DFT results

Ge3Se4Sn (Pm, #6), under uniaxial strain of -1.5% in the [010] direction / rev-vdW-DF2 / longest center-to-vertex distance in the Ge coordination polyhedron: 2.620 Å / avg. transverse strain εT: 0.621 %
WMoSe4 (Pmma) / GW (G0W0 from PBEsol) / calculated direct gap Eg,dir: 1.309 eV; vs expt.: WMoSe4 (alloy, P63/mmc): smallest direct gap = 1.6 eV (80 K, reflectance)
N4Nb3Ta (Pmm2, #25) / CHGNet 0.3.0+D3(BJ) (machine-learned potential) / atomic volume: 10.8 Å³/atom
CdHgSTe (P3m1, #156), -1.5% biaxial strain in (0001), no Poisson relaxation / PBE0 (remark: doubtful: the run may have ended in a false, metastable or unconverged electronic or spin state) / calculated band gap Eg: 0.68 eV
C2SiSn (P3m1, #156), under uniaxial strain of -1% in the [0001] direction / PW91 / me*: 0.40 m₀
Co4NiSi10 (I4/mmm, #139), -1% isotropic strain within the (110) plane / PBEsol / strain energy: 1.695 meV per atom / direction-averaged in-plane stress σip (positive for tension): -2.194 GPa
Ba3PbS4 (Pm-3m, #221) / PBEsol / me*: 0.21 m₀
Ga2PAs (P3m1), +0.8% biaxial strain in the (0001) plane / PBEsol / wavenumber of the lowest-lying optical phonon at the Brillouin zone centre (negative if imaginary): 64.19 cm⁻¹